DFT-PBEsol predicts that Fe1 Ni1 Re1 Ti1 in P4mm, tetragonal has a density of states within about 0.2 eV of the Fermi level of 1.178 states/eV per atom, a mean Fermi velocity of 2.018 10⁵ m/s, a spin polarisation near the Fermi level of -2.94 % and a largest spin moment on one atom of 1.478 μB.
DFT-PBE gives 2H-Si0.5Ge0.5 an energy of formation of 0.0 eV per atom.
DFT (LDA) gives PtPdSe4 in P2/m (on the lattice of PtPdTe4) a density of states within about 0.2 eV of the Fermi level of 0.366 states/eV per atom.
PBE+D3(BJ) gives SnSSe in C2/m an energy of formation of -0.4 eV per atom.
MS2 gives Ir1 Ni1 in Fd-3m, cubic a spin polarisation near the Fermi level of -13.14 % and a largest spin moment on one atom of 0.846 μB.
DFT-PBE predicts that Cl1 F2 Na3 in C2/c, monoclinic (remark: doubtful: it includes the strain energy of another functional's geometry) has an energy relative to the Immm order of -1.596 meV/atom.
DFT (r2SCAN) gives Au3Cu3Sn5Bi in P3m1 (+1.6% biaxial strain in the (0001) plane) a density of states within about 0.4 eV of the Fermi level of 0.356 states/eV per atom, an energy relative to the unstrained cell of 4.737 meV/atom and a mean in-plane stress, positive in tension of 2.370 GPa.
PET-MAD-S 1.6 (machine-learned potential) predicts that antifluorite Rb2S (at 1.5 GPa) has a volume of 36 Å³ per atom. In experiments on Rb2S (Fm-3m) at ambient pressure, the volume is 37.31 Å³/atom (diffraction).